First-principles data

When HgMg4S2Te3 (space group R3m) is calculated with MACE-MPA-0 (machine-learned potential), the cell volume per atom is 30.5 Å3/atom.

We ran r2SCAN+D3(BJ) on AlTe (space group R3m) and found that its cell volume per atom is 31.3 Å3/atom.

When SnZrBr$_6$ (space group R-3) is calculated with r2SCAN, the cell volume per atom is 32.8 Å3/atom.

We ran PBEsol on CaTiN$_2$ (space group I-42d) and found that its cell volume per atom is 14.0 Å3/atom. In experiments on CaTiN2 (Pmmn), the volume is 13.41 Å³/atom (293 K, diffraction).

We ran HSE06 on WMoSi$_4$ (space group P4/mmm) and found that its cell volume per atom is 13.3 Å3/atom.

When InAlPAs (space group P3m1) (-3% axial strain in the [1-100] direction) is calculated with PET-OMat-S (machine-learned potential), the cell volume per atom is 24.6 Å3/atom.

We ran PBEsol on Rb$_2$YScSe$_4$ (space group P2/m) (+2.4% axial strain in the [001] direction) and found that its cell volume per atom is 28.5 Å3/atom.

When Cu$_3$AsSe$_3$S (space group R3m) is calculated with r2SCAN, the cell volume per atom is 20.6 Å3/atom.

When Ca$_2$La$_4$CoNi$_3$ (space group Cm) (biaxially strained by -2% in the (001) plane) is calculated with HSE06, the cell volume per atom is 26.2 Å3/atom.

When Mg$_3$Pt$_2$Au (space group P4/mmm) (biaxially strained by +0.75% in the (110) plane) is calculated with PET-OMAD-S (machine-learned potential), the cell volume per atom is 16.1 Å3/atom.

When tetragonal KNbO$_3$ is calculated with r2SCAN, the cell volume per atom is 13.0 Å3/atom. Experimentally, KNbO3 (P4mm) has a volume of 12.98 Å³/atom (diffraction).

When CsPbTlCl$_6$ (space group P312) is calculated with r2SCAN+SOC, the cell volume per atom is 38.0 Å3/atom.

We ran r2SCAN on PtNiAl$_2$ (space group Fm-3m) and found that its cell volume per atom is 13.1 Å3/atom.

When Ag$_2$CdSnSe$_4$ (space group Pm) is calculated with r2SCAN+rVV10, the cell volume per atom is 27.7 Å3/atom.

When delafossite CuGaO$_2$ (space group R-3m) (-0.8% axial strain in the [0001] direction) is calculated with LDA, the cell volume per atom is 10.5 Å3/atom. As measured, unstrained CuGaO2 (R-3m) has a volume of 11.32 Å³/atom (diffraction).

When InB$_4$AsSb$_4$ (space group R3m) is calculated with PBEsol, the cell volume per atom is 19.7 Å3/atom.

We ran PET-MAD-S 1.6 (machine-learned potential) on Sc2S2Se (space group Immm) and found that its cell volume per atom is 22.9 Å3/atom.

When RbMg$_4$PAs$_2$ (space group P4/mmm) is calculated with LDA, the cell volume per atom is 23.8 Å3/atom.

When IrB (space group I4$_1$md) is calculated with r2SCAN, the cell volume per atom is 10.6 Å3/atom.

When K$_2$SrPb$_2$Se$_4$ (space group C2/m) is calculated with SevenNet-l3i5 (machine-learned potential), the cell volume per atom is 35.1 Å3/atom.

We ran HSE06 on HfCuGe (space group P-6m2) and found that its cell volume per atom is 16.0 Å3/atom.

We ran r2SCAN on Nb$_6$Mo (space group C2/m) and found that its cell volume per atom is 17.6 Å3/atom.

When CoPtSi$_2$ (space group Pmc2$_1$) is calculated with AM05, the cell volume per atom is 13.0 Å3/atom.

When Ag2Ga3Al3 (space group R32) is calculated with r2SCAN+SOC, the cell volume per atom is 17.0 Å3/atom.

When InScTi$_2$Ag$_2$ (space group I4mm) is calculated with PBEsol, the cell volume per atom is 18.1 Å3/atom.

When AlB2-type CaSi$_2$ (space group P6/mmm) is calculated with PET-OMat-S (machine-learned potential), the cell volume per atom is 20.8 Å3/atom. In the lab, CaSi2 (P-3m1) shows a volume of 22.25 Å³/atom (diffraction).

We ran PBEsol on Ti$_4$Si$_3$Ge (space group Cm) and found that its cell volume per atom is 14.8 Å3/atom.

When Ti$_4$Ru (space group I4/m) is calculated with r2SCAN, the cell volume per atom is 16.0 Å3/atom.

When Al$_7$P$_2$As$_3$Sb$_2$ (space group R3m) is calculated with PBEsol, the cell volume per atom is 23.8 Å3/atom.

When AgCuAl6 (space group Fm-3m) is calculated with r2SCAN, the cell volume per atom is 15.6 Å3/atom.

We ran PET-MAD-S 1.6 (machine-learned potential) on SnSi$_7$ (space group R3m) (biaxially strained by -3% in the (0001) plane) and found that its cell volume per atom is 20.8 Å3/atom.

When Pt$_2$IrCu$_3$ (space group P4/mmm) is calculated with HSE06, the cell volume per atom is 13.4 Å3/atom.